{"compound": "Si", "space_group": "C2/m, #12", "system": "+1.5% biaxial strain in the (001) plane", "method": "B3LYP", "computed smallest direct gap [eV]": 1.561, "expt.": "unstrained Si (diamond, Fd-3m): smallest direct gap 3.4 eV (approximate)"}
{"compound": "Y2Fe4Si3Ge", "space_group": "Amm2, #38", "system": "-2.4% biaxial strain in the (001) plane", "method": "GGA-PBEsol", "remark": "without LO-TO splitting", "top optical phonon [cm⁻¹]": 442}
{"compound": "PtAu2", "space_group": "C2/m", "method": "CHGNet 0.3.0 (machine-learned potential)", "remark": "without LO-TO splitting", "top optical phonon [cm⁻¹]": 113}
{"compound": "Ca6Mg3CdAl2", "space_group": "I4mm, #107", "method": "GGA-PBEsol", "density of states within about 0.4 eV of the Fermi level [states/eV per atom]": 0.666, "shear modulus (Hill average) [GPa]": 16.77, "Young's modulus (Hill average) [GPa]": 42.75, "highest zone-centre vibration of the computed cell [cm⁻¹]": 221.4, "energy of mixing from Ca3Mg2Al and Ca3Cd2Al in the P4/mmm structure [meV/atom]": 1.264, "Poisson's ratio (Hill average)": 0.275}
{"compound": "CdMgSeTe", "space_group": "I212121, #24", "method": "GGA-PBEsol", "mean electron mass [electron masses]": 0.13}
{"compound": "KLiMgTe2", "space_group": "I-4m2, #119", "method": "WC", "volume [Å³ per atom]": 30.2}
{"compound": "blue gold (AuIn2)", "system": "+0.8% uniaxial strain along [111]", "method": "r²SCAN+SOC", "volume [Å³ per atom]": 23.5, "expt.": "unstrained AuIn2 (Fm-3m): volume 22.91 Å³/atom (diffraction)"}
{"compound": "HfTiN2S", "space_group": "I4mm", "system": "-0.5% biaxial strain in the (001) plane", "method": "HSE", "computed band gap [eV]": 1.74}
{"compound": "MgCdZnO3", "space_group": "P3m1, #156", "system": "at 15 GPa", "method": "HSE", "computed band gap [eV]": 1.96}
{"compound": "rock-salt BaO", "space_group": "Fm-3m", "method": "OFR2", "volume [Å³ per atom]": 20.7}
{"compound": "SrCaPt3Zn", "space_group": "R3m, #160", "system": "-1.5% uniaxial strain along [1-100]", "method": "HSE", "computed band gap [eV]": 0.00}
{"compound": "CdTlAs3O6", "space_group": "R3, #146", "method": "GGA-PBEsol", "volume [Å³ per atom]": 19.4}